formula & space group & system & functional & result & measured \\
\hline
tetragonal BaSrHf2O6 & P4/mmm & at a pressure of 2.5 GPa & PBE & a-axis lattice constant 4.158 Å; c-axis length 8.316 Å; ρ 7.829 g/cc; average distance from each atom to its closest neighbor 2.242 Å; minimum distance from O to its nearest neighbors 2.051 Å; distance from O to its farthest first-shell neighbor 2.107 Å & - \\
trigonal VSnS$_{4}$ & P3m1, trigonal & biaxially strained by -1.5% in the (0001) plane & PBE+D3(BJ) & a-axis lattice constant 3.421 Å; c-axis length 11.51 Å; ρ 4.241 g/cc; average distance from each atom to its closest neighbor 2.458 Å; minimum distance from Sn to its nearest neighbors 2.517 Å; distance from Sn to its farthest first-shell neighbor 2.519 Å & - \\
monoclinic CrF$_{2}$ & P2$_{1}$/c, monoclinic & biaxially strained by +2.4% in the (100) plane & PBE+D3(BJ) & a-axis lattice constant 3.557 Å; lattice constant b 4.783 Å; c-axis length 5.645 Å; ρ 3.717 g/cc; average distance from each atom to its closest neighbor 1.992 Å; minimum distance from F to its nearest neighbors 1.992 Å & CrF2 (P21/c): a = 3.513, b = 4.713, c = 5.565 Å (293 K, powder XRD, on the paper's own axes); unstrained CrF2 (monoclinic, P21/c): density = 3.79 g/cm³ \\
orthorhombic BaTiO$_{3}$ & Amm2, orthorhombic & biaxially strained by -2.4% in the (001) plane & PBEsol & a-axis lattice constant 3.866 Å; lattice constant b 5.548 Å; c-axis length 5.788 Å; ρ 6.239 g/cc; average distance from each atom to its closest neighbor 2.057 Å; minimum distance from Ti to its nearest neighbors 1.866 Å & BaTiO3 (Amm2): a = 3.99, b = 5.669, c = 5.682 Å (diffraction, on the paper's own axes); unstrained BaTiO3 (P4mm): density = 6.04 g/cm³ \\
orthorhombic TaNbAsP & Imm2, orthorhombic & biaxially strained by -3% in the (010) plane & PBEsol & a-axis lattice constant 3.259 Å; lattice constant b 3.490 Å; c-axis length 11.12 Å; ρ 9.970 g/cc; average distance from each atom to its closest neighbor 2.513 Å; minimum distance from P to its nearest neighbors 2.474 Å & - \\
monoclinic TiSnSe$_{4}$ & P2/m, monoclinic & - & PBE+D3(BJ) & a-axis lattice constant 5.826 Å; lattice constant b 3.642 Å; c-axis length 6.606 Å; ρ 5.715 g/cc; average distance from each atom to its closest neighbor 2.597 Å; conventional-cell β 90.31 ° & - \\
HfNiSi & F-43m & at 16 GPa & PBE & a-axis lattice constant 5.619 Å; ρ 9.930 g/cc; average distance from each atom to its closest neighbor 2.433 Å; minimum distance from Ni to its nearest neighbors 2.433 Å; distance from Ni to its farthest first-shell neighbor 2.433 Å; ΔV/V -8.252 % & - \\
ZrSiS & P4/nmm & -1% biaxial strain in the (001) plane & LDA & a-axis lattice constant 3.457 Å; c-axis length 8.036 Å; ρ 5.235 g/cc; average distance from each atom to its closest neighbor 2.548 Å; minimum distance from S to its nearest neighbors 2.600 Å; distance from S to its farthest first-shell neighbor 2.812 Å & unstrained ZrSiS (P4/nmm): a = 3.544, c = 8.055 Å (diffraction); unstrained ZrSiS (tetragonal, P4/nmm): density = 4.96 g/cm³ (calculated from X-ray cell) \\
monoclinic MnFe$_{4}$Pt$_{2}$Ni$_{3}$ & Pm, monoclinic & uniaxial strain ∥ [010]: -0.5% & PBE & a-axis lattice constant 6.361 Å; lattice constant b 2.653 Å; c-axis length 7.739 Å; ρ 11.12 g/cc; average distance from each atom to its closest neighbor 2.527 Å; minimum distance from Ni to its nearest neighbors 2.518 Å & - \\
orthorhombic WMo$_{3}$Se$_{2}$Te$_{6}$ & Imm2, orthorhombic & - & rVV10 & a-axis lattice constant 3.536 Å; lattice constant b 28.18 Å; c-axis length 6.113 Å; ρ 7.605 g/cc; average distance from each atom to its closest neighbor 2.702 Å & - \\
rhombohedral Ba$_{2}$Mn$_{3}$Fe$_{12}$Ga$_{2}$ & R$\bar{3}$m, rhombohedral & - & PBE & a-axis lattice constant 8.778 Å; c-axis length 12.35 Å & - \\
WNbO4 & Cmmm & +1.5% biaxial strain in the (001) plane & PBEsol & a-axis lattice constant 7.082 Å; lattice constant b 7.143 Å; c-axis length 2.733 Å; ρ 8.186 g/cc; average distance from each atom to its closest neighbor 2.008 Å; minimum distance from O to its nearest neighbors 1.970 Å & - \\
rhombohedral Al$_{2}$PAs & R3m, rhombohedral & biaxially strained by -0.5% in the (0001) plane & PBEsol & a-axis lattice constant 3.922 Å; c-axis length 19.37 Å; ρ 3.087 g/cc; average distance from each atom to its closest neighbor 2.389 Å; minimum distance from As to its nearest neighbors 2.426 Å; distance from As to its farthest first-shell neighbor 2.455 Å & - \\
Cs2BaV4O12 & P4/mmm & - & PBE+U & a-axis lattice constant 8.233 Å; c-axis length 5.791 Å & - \\
Ti2P4Se & P-6m2 & - & PBEsol & a-axis lattice constant 4.216 Å; c-axis length 10.06 Å; ρ 3.203 g/cc; average distance from each atom to its closest neighbor 2.352 Å & - \\
tetragonal Ba$_{2}$TiSnO$_{6}$ & P4/mmm, tetragonal & uniaxial strain ∥ [001]: +1% & PBE & a-axis lattice constant 5.779 Å; c-axis length 4.161 Å; ρ 6.419 g/cc; average distance from each atom to its closest neighbor 2.195 Å; minimum distance from Ba to its nearest neighbors 2.890 Å; distance from Ba to its farthest first-shell neighbor 2.917 Å & - \\